First-principles data

[SG4] Ag3AsO4 (P-43n), at 6 GPa: volume = 13.4 Å³ per atom [experiment: Ag3AsO4 (P-43n) at ambient pressure: volume 14.31 Å³/atom (diffraction)]
[DFT-r2SCAN] rhombohedral CHf2Pb2 (R-3m, no. 166): volume = 21.3 Å³ per atom
[MACE-MPA-0 (machine-learned potential)] triclinic Ca2CrN3 (P-1, no. 2): formation energy = -1.02 eV per atom
[PBEsol+DMFT] rhombohedral NaO3Ru (R-3c, no. 167) (remark: not the ground state): calculated band gap = 0.00 eV
[DFT-PBEsol] cubic Ca6OSc2 (Fm-3m, no. 225): Poisson's ratio (Hill average) = 0.353
[mBEEF] orthorhombic Co3Mo2Si4 (Imm2, no. 44), (001)-plane biaxial strain: +3.6%: density of states within about 0.2 eV of the Fermi level = 0.696 states/eV per atom
[DFT-r2SCAN] tetragonal C4CoNaO4 (I-4m2, no. 119): formation energy = -0.83 eV per atom
[HSE12s] orthorhombic Fe4MnPd4Pt3 (Pmmm, no. 47), [100]–[010] shear strain: +3% (remark: not the ground state): density of states within about 0.4 eV of the Fermi level = 0.317 states/eV per atom, spin polarisation near the Fermi level = -27.32 %, largest spin moment on one atom = 4.403 μB
[PET-OMat-S (machine-learned potential)] orthorhombic CrV (Imma, no. 74): shear modulus (Hill average) = 55.78 GPa, Young's modulus (Hill average) = 153.7 GPa, Poisson's ratio (Hill average) = 0.377, longitudinal speed of sound in a polycrystal = 6.402 km/s, transverse speed of sound in a polycrystal = 2.843 km/s, elastic Debye temperature = 412.9 K
[HSE06+D3(BJ)] orthorhombic OS8 (Pca21, no. 29): calculated smallest direct gap = 3.395 eV
[DFT-r2SCAN] tetragonal BeCdSe4Ti (I-4, no. 82): density = 4.511 g/cm³, mean distance to the nearest neighbour = 2.329 Å, lattice constant a = 5.793 Å, lattice constant c = 10.64 Å, mean distance from the Be site to its 4 nearest neighbours = 2.249 Å
[MACE-MPA-0 (machine-learned potential)] YZrCo2 (P4/mmm): shear modulus (Hill average) = 41.88 GPa, Young's modulus (Hill average) = 111.4 GPa, elastic constant C11 = 188.2 GPa, elastic constant C12 = 69.30 GPa, elastic constant C13 = 69.72 GPa, elastic constant C33 = 189.6 GPa